Calculated properties

Task: estimate the PBEsol result for CaMgAgAuCd (C2221) (on the lattice of CaMgAgAuZn) (remark: without LO-TO splitting).
Answer: highest phonon wavenumber at q = 0 (without LO–TO splitting) 272 cm-1

In the lab, unstrained Si (4-layer polytype, P63/mmc) shows a highest zone-centre phonon of 516 cm⁻¹ (powder, Raman at room temperature).
Task: estimate the SCC-DFTB (tight binding) result for hexagonal diamond Si (P63/mmc) (+1.5% biaxial strain parallel to (0001)) (remark: without LO-TO splitting).
Answer: highest phonon wavenumber at q = 0 (without LO–TO splitting) 501 cm-1

Task: estimate the PET-MAD-S 1.6 (machine-learned potential) result for Zn2Cu (P4/nmm) (on the lattice of Ag2Cu) (remark: without LO-TO splitting).
Answer: highest phonon wavenumber at q = 0 (without LO–TO splitting) 170 cm-1

Task: estimate the PBEsol result for hexagonal Ru3Ni3Ge2Si (P-62m) (remark: without LO-TO splitting).
Answer: highest phonon wavenumber at q = 0 (without LO–TO splitting) 417 cm-1

Q: What does PBEsol give for cubic Li3In (Fm-3m) (pressure: 3 GPa) (remark: without LO-TO splitting)?
A: The highest phonon wavenumber at q = 0 (without LO–TO splitting) is 397 cm-1.

Q: What does PBEsol give for tetragonal Hf4ZrN4 (I4/m) (remark: without LO-TO splitting)?
A: The highest phonon wavenumber at q = 0 (without LO–TO splitting) is 555 cm-1.

Q: What does PBEsol give for tetragonal Co2NiCdN (P4/mmm) (remark: without LO-TO splitting)?
A: The highest phonon wavenumber at q = 0 (without LO–TO splitting) is 551 cm-1.

Q: What does PBEsol give for tetragonal Ba2GeO4 (I4/mmm) (ε_[001] = -1%, uniaxial) (remark: without LO-TO splitting)?
A: The highest phonon wavenumber at q = 0 (without LO–TO splitting) is 534 cm-1.

Q: What does PET-OMAD-S (machine-learned potential) give for MgLa2GeO6 (R-3) (at 10 GPa) (remark: without LO-TO splitting)?
A: The highest phonon wavenumber at q = 0 (without LO–TO splitting) is 752 cm-1.

Task: estimate the PET-OMat-S (machine-learned potential) result for α-WO3 (P4/nmm) (remark: without LO-TO splitting).
Answer: highest phonon wavenumber at q = 0 (without LO–TO splitting) 983 cm-1

Q: What does PET-OMAD-S+D3(BJ) (machine-learned potential) give for rhombohedral Bi2Sb2S3Se3 (R3m) (remark: without LO-TO splitting)?
A: The highest phonon wavenumber at q = 0 (without LO–TO splitting) is 272 cm-1.

Q: What does r²SCAN give for orthorhombic Al4CO4 (Cmc21) (-0.5% biaxial strain parallel to (001)) (remark: without LO-TO splitting)?
A: The highest phonon wavenumber at q = 0 (without LO–TO splitting) is 926 cm-1.